Simulation summary

| Crystal | Symmetry | System | Method | Atomic volume [Å³ per atom] | observed |
|---|---|---|---|---|---|
| 1T-tantalum diselenide | - | (0001) in-plane biaxial strain of -1% | r2SCAN+rVV10 | 21.9 | unstrained TaSe2 (P63/mmc): volume = 21.58 Å³/atom (diffraction) |
| ordered Si0.5Ge0.2Sn0.3 | Cm | (001) in-plane biaxial strain of +2% | GFN1-xTB (tight binding) | 25.6 | - |
| AuZr | Pm-3m | - | GGA-PBEsol | 19.4 | - |
| LaYO3 | P3m1 | -2% uniaxial strain along [0001] | GGA-PBEsol | 14.5 | - |
| ZnCoOTe | R3m | (0001) in-plane biaxial strain of -0.5% | SevenNet-l3i5 (machine-learned potential) | 16.1 | - |
| AgK5S3 | P-62m | - | r2SCAN+rVV10 | 31.7 | - |
| AlIn2Sb3 | P3m1 | - | GGA-PBEsol | 32.7 | - |
| Nb2Cr2Mg2O9 | C2 | - | PBE+U | 11.6 | - |
| ordered Pd2Si0.5Ge0.5 | P-6m2 | at p = 6 GPa | MACE-MPA-0 (machine-learned potential) | 14.4 | - |
| Ti3FeBi5O15 | Cm | - | PBE+U | 13.6 | - |
| Ti2N2O | Cmc21 | - | r²SCAN | 16.4 | - |
| fluorite-type cobalt disilicide | Fm-3m | [111] axis strained uniaxially by +1% | PET-OMAD-S (machine-learned potential) | 12.5 | unstrained CoSi2 (Fm-3m): volume = 12.87 Å³/atom (diffraction) |